Computed values

monoclinic AlNbO4 [C2/m]
functional: SevenNet-l3i5 (machine-learned potential)
remark: without LO-TO splitting
highest phonon wavenumber at q = 0 (without LO–TO splitting): 916 1/cm

delta-NbN
functional: PET-MAD-S 1.6 (machine-learned potential)
remark: without LO-TO splitting
highest phonon wavenumber at q = 0 (without LO–TO splitting): 374 1/cm

CdZn3Te4 [P-43m]
functional: MACE-MPA-0 (machine-learned potential)
formation energy from the elements: -0.49 eV atom⁻¹

ordered Ba0.5Sr0.5MnO3 [P-6m2, #187], ε_[1-100] = +1.2%, uniaxial
functional: r2SCAN
remark: not the ground state
atomic volume: 13.2 Å³/atom

Ba2Sn2N3F3 [Cm, #8]
functional: PBE
mean first-shell distance at the Sn site: 2.150 angstrom

Ti2VS4Se2 [P3m1, #156], under biaxial strain of -3% in the (0001) plane, other dimensions fixed
functional: PBE+D3(BJ)
N(E) within ~0.2 eV of EF: 0.404 states/eV per atom
spin polarization near EF: 1.42 %
largest on-site spin moment: 0.595 Bohr magnetons
avg. in-plane stress (+ = tension): -4.666 GPa

ordered Cd0.5Mg0.5S [P-6m2, #187]
functional: HSE06@PBE
calculated smallest direct gap: 2.213 eV

In4Ga2SbAs5 [C2, #5]
functional: PET-OMat-S (machine-learned potential)
bulk modulus: 49 GPa

InLiO [P4/mmm], -2.25% biaxial strain in the (001) plane
functional: SevenNet-l3i5 (machine-learned potential)
atomic volume: 12.9 Å³/atom

cubic perovskite BaPbO3
functional: PBEsol
Hill shear modulus: 66.36 GPa
Hill-averaged Young's modulus: 166.6 GPa
C11: 227.1 GPa
C12: 56.60 GPa
C44: 56.08 GPa
ν_VRH: 0.255

Ba2LaAsO6 [C2/m, #12], using the Ba2LaSbO6 cell parameters
functional: PBEsol
remark: doubtful
average electron effective mass: 0.55 m_0

tetradymite-type Sb2SeTe2, under uniaxial strain of +3.6% in the [0001] direction, other dimensions fixed
functional: PBE+D3(BJ)
total energy per atom referenced to zero strain: 4.745 meV atom⁻¹
uniaxial tensile stress (negative in compression): 1.302 GPa

AgFeMn2O6 [R3, #146]
functional: PBEsol
largest on-site spin moment: 3.389 Bohr magnetons

ordered Rb0.75Cs0.25Cl0.75I0.25 [Pm-3m, #221], ε_[110] = +2%, uniaxial
functional: LDA
directional harmonic mean hole mass ⟨1/mh*⟩⁻¹: 1.069 m_0
total energy per atom referenced to zero strain: 0.658 meV atom⁻¹
uniaxial tensile stress (negative in compression): 0.280 GPa

Sc2Ti2O7 [C2/m, #12], ε_[100] = +1.5%, uniaxial
functional: rigid-ion Morse (force field)
total energy per atom referenced to zero strain: 1.151 meV atom⁻¹
uniaxial tensile stress (negative in compression): 1.832 GPa

ordered ZnSe0.4Te0.6 [I-4m2, #119]
functional: PBE0
calculated smallest direct gap: 2.641 eV

Fe2CoNi [P-6m2, #187]
functional: PBEsol
formation energy from the elements: 0.07 eV atom⁻¹

ZnSnPAs [I212121, #24], under biaxial strain of +2% in the (001) plane, other dimensions fixed
functional: PBE
total energy per atom referenced to zero strain: 7.506 meV atom⁻¹
avg. in-plane stress (+ = tension): 2.378 GPa

Bi2O2Se [I4/mmm, #139]
functional: PBE
atomic volume: 19.1 Å³/atom
expt.: volume 18.49 Å³/atom (diffraction)

NbMoSe2S2 [P3m1, #156], P3m1-type order, 40% pairs of dissimilar atoms
functional: PBEsol
N(E) within ~0.4 eV of EF: 0.378 states/eV per atom

CoNiSi4 [R-3m, #166], ε_[1-100] = +1%, uniaxial
functional: PBEsol
N(E) within ~0.4 eV of EF: 0.205 states/eV per atom
total energy per atom referenced to zero strain: 0.832 meV atom⁻¹
uniaxial tensile stress (negative in compression): 2.179 GPa

Zr3C2 [P63/mmc, #194]
functional: PBEsol
lattice parameter along the a axis: 3.298 angstrom
lattice constant c: 16.42 angstrom
mass density: 6.392 g cm⁻³
mean nearest-neighbour distance: 2.258 angstrom
minimum distance from C to its nearest neighbors: 2.231 angstrom
longest C bond length in the first coordination shell: 2.365 angstrom

PtBi2 [P31m, #157]
functional: PW91
N(E) within ~0.2 eV of EF: 0.422 states/eV per atom

LuSc2F9 [Cmmm, #65]
functional: HSE03
calculated smallest direct gap: 8.623 eV